AlCuK₄F₈ (C2/m), biaxial ε∥ = -2%, (001) plane | PET-OMat-S (machine-learned potential) | atomic volume: 16.0 Å³ per atom
K2NiF4-type SnSr₂O₄ (I4/mmm) | WC | atomic volume: 15.0 Å³ per atom
MgBiSbSe4 (C2/m), +1% uniaxial strain along [100] | MACE-MPA-0+D3(BJ) (machine-learned potential) | atomic volume: 26.2 Å³ per atom
AgAlO2 (P4/mmm) | PBE+D3(BJ) | atomic volume: 12.2 Å³ per atom; vs expt.: AgAlO2 (P63/mmc): volume 11.09 Å³/atom (diffraction)
Li2AuCl3 (P-3m1) | PBE+D3 | atomic volume: 18.3 Å³ per atom
NbLiO₂ (P6₃/mmc) | PBE | atomic volume: 9.7 Å³ per atom; vs expt.: volume 9.66 Å³/atom (diffraction)
ordered Ge₁.₅Si₀.₅C (P6₃/mmc) | PBEsol | atomic volume: 12.6 Å³ per atom
SnC (P3m1) | optB88-vdW | atomic volume: 17.6 Å³ per atom
ordered Sn₀.₅Si₂Ge₁.₅C (Cm), under uniaxial strain of -1% in the [001] direction | GFN1-xTB (tight binding) | atomic volume: 18.0 Å³ per atom
BiAg₂AsS₄ (C2/m) | PET-OMat-S+D3(BJ) (machine-learned potential) | atomic volume: 19.9 Å³ per atom
WZr₂Ge₆ (C222) | PET-OMat-S (machine-learned potential) | atomic volume: 17.3 Å³ per atom
Mg2SnSiO6 (R3) | r2SCAN+D3(BJ) | atomic volume: 9.8 Å³ per atom
Al₃AuCo (P3m1) | LDA | atomic volume: 14.7 Å³ per atom
Al₂Ga₃InN₆ (P-4m2), biaxial ε∥ = -2.25%, (110) plane | PBE | atomic volume: 11.7 Å³ per atom
InPd₂Sr₂ (C2/c), under uniaxial strain of +1.6% in the [001] direction | PET-OMat-S (machine-learned potential) | atomic volume: 26.5 Å³ per atom; vs expt.: unstrained InPd2Sr2 (C2/c): volume 25.54 Å³/atom (diffraction)
B₂S₃ (R-3c) | rev-vdW-DF2 | atomic volume: 17.6 Å³ per atom; vs expt.: B2S3 (P21/c): volume 20.04 Å³/atom (diffraction)
MoP2 (Cmc21) | rSCAN | atomic volume: 14.7 Å³ per atom
ScRbH₄ (I-4m2) | PET-OMAD-S (machine-learned potential) | atomic volume: 15.7 Å³ per atom
ordered Ta₀.₅Nb₀.₅Cr₂ (F-43m), biaxial ε∥ = +1%, (001) plane | SevenNet-l3i5 (machine-learned potential) | atomic volume: 14.1 Å³ per atom
Cd₇Li (P-6m2) | LDA | atomic volume: 19.0 Å³ per atom
ordered Mg₀.₂₅Cd₀.₂₅Zn₀.₅Te (P3m1) | WC | atomic volume: 31.4 Å³ per atom
ordered In₀.₅Ga₀.₅P₀.₇₅As₀.₂₅ (Pmm2) | PET-MAD-S 1.6 (machine-learned potential) | atomic volume: 23.5 Å³ per atom
InGa₂P₂As (Imm2), under uniaxial strain of -1.6% in the [100] direction | PBEsol | atomic volume: 22.4 Å³ per atom
LaPt2GeSn (Pmm2), +3% uniaxial strain along [001] | PBEsol | atomic volume: 20.7 Å³ per atom